Calculated properties

| formula | space group | system | theory | result | expt. |
|---|---|---|---|---|---|
| trigonal Co3Al2Si4 | #164 | - | r²SCAN | hyperbolic window width ΔE 0.00 eV; chroma C* 20; CIELAB lightness 76; a* 6; colour coordinate b* 19; minimum plasma energy over polarizations 4.88 eV | - |
| orthorhombic BeGeN2 | #26 | - | r²SCAN | conduction-band density of states effective mass 0.30 m_0; smallest principal value of the conduction-band effective mass tensor 0.26 m_0; largest principal value of the conduction-band effective mass tensor 0.37 m_0; vertical energy gap from the conduction band edge to the next band up 1.38 eV; valence-band DOS effective mass 1.29 m_0; effective hole mass m_h* along the direction of smallest mass 0.55 m_0 | - |
| SrTl2Pb | P4/mmm | - | GGA-PBEsol | E_f -0.32 eV atom⁻¹ | - |
| monoclinic W3O6(BO3)2 | #8 | - | r²SCAN | E_f -2.34 eV atom⁻¹ | - |
| cubic Sn6SiO8 | #216 | - | r2SCAN+rVV10 with independent particles and HSE06's gap, at long wavelengths | zero-frequency birefringence at the independent-particle level 0.000; n(0) (IPA) 2.26 | - |
| Li2SnTeO6 | R3 | - | r²SCAN | volume per atom 10.3 Å3/atom | Li2SnTeO6 (Pnn2): volume 10.89 Å³/atom (diffraction) |
| wolframite-type ScTaO4 | - | - | HSE | computed min. direct gap 5.81 eV; computed SOC-corrected band gap 5.80 eV | - |
| GaCl | Cmcm | - | rev-vdW-DF2 | net spin moment 0.00 μB per atom | - |
| trigonal RbLiCd2Bi2 | #164 | temperature: 300 | scattering in proportion to the density of states in r2SCAN with spin-orbit coupling | S (undoped, T = 300 K, τ⁻¹ ∝ DOS) -131 uV/K | - |
| rhombohedral Pd3Si | #167 | - | r2SCAN, from the optical spectrum | plasma frequency of the Drude term 2.19 eV | - |
| trigonal MgIn2S4 | #164 | - | r2SCAN with independent particles and r2SCAN's gap, where absorption reaches 1 per μm | optical absorption edge taken at α = 1 μm⁻¹ 2.07 eV | - |
| orthorhombic Ca2Pd2Cu | #71 | - | r²SCAN | lowest principal value of ρ_e-ph at 300 K from the r2SCAN functional 6.61 uOhm cm; resistivity anisotropy ρ_max/ρ_min (r2SCAN) 1.76; phonon contribution to the resistivity at 77 K (Ziman formula, r2SCAN meta-GGA) 1.51 uOhm cm; temperature coefficient of the phonon-limited resistivity at 300 K in r2SCAN 0.349 % per K; Drude mean free time of electrons at 300 K from the r2SCAN functional 27.8 fs; ħω_p (r²SCAN) 4.74 eV | - |